Computed values

According to DFT-r2SCAN, W5Si3-type Cr₅Si₃ has an average volume per atom of 12.2 Å³/atom. Experimentally, Cr5Si3 (I4/mcm) has a volume of 12.18 Å³/atom (diffraction).

According to DFT-r2SCAN, Mo2N3 in Cmc21 has an average volume per atom of 17.0 Å³/atom.

According to DFT-r2SCAN, CaHfO in P4/nmm has an average volume per atom of 17.1 Å³/atom.

According to r2SCAN+rVV10, monoclinic V₃As₂Se₃ in P2₁/m has an average volume per atom of 19.4 Å³/atom.

According to DFT-r2SCAN, triclinic TiZrAl₄Mg₂N₈ in P1 has an average volume per atom of 11.7 Å³/atom.

According to DFT-PBEsol, tetragonal Ti₂FeCoLa₄Ge₂N₆ in P4̄m2 has an average volume per atom of 15.2 Å³/atom.

At the DFT-r2SCAN level, orthorhombic Ta₃YN₆ in P2₁2₁2₁ shows an average volume per atom of 12.2 Å³/atom.

At the DFT-r2SCAN level, CsAu in I41md shows an average volume per atom of 46.5 Å³/atom. Experimentally, CsAu (Pm-3m) has a volume of 38.71 Å³/atom (diffraction).

At the DFT-r2SCAN level, monoclinic Ir₂BaO₅ in P2₁/c shows an average volume per atom of 13.4 Å³/atom.

According to DFT-HSE06, BiFeO3 in R-3 has an average volume per atom of 16.6 Å³/atom. In experiments on BiFeO3 (R3c), the volume is 12.47 Å³/atom (295 K, diffraction).

According to r2SCAN+rVV10, trigonal Th₉CeLa₅ in P3m1 has an average volume per atom of 32.2 Å³/atom.

According to DFT-r2SCAN, orthorhombic BeTi₃O in Cmcm has an average volume per atom of 12.4 Å³/atom.

According to DFT-r2SCAN, tetragonal AgPd₃Ge in P4/nmm has an average volume per atom of 16.2 Å³/atom.

According to DFT-r2SCAN, triclinic NiRbO₂ in P1̄ has an average volume per atom of 16.2 Å³/atom.

At the r2SCAN+rVV10 level, IrWSe5 in P21 shows an average volume per atom of 21.0 Å³/atom.

According to DFT-r2SCAN, tetragonal Nb₂SrO₅ in I4̄m2 has an average volume per atom of 12.4 Å³/atom.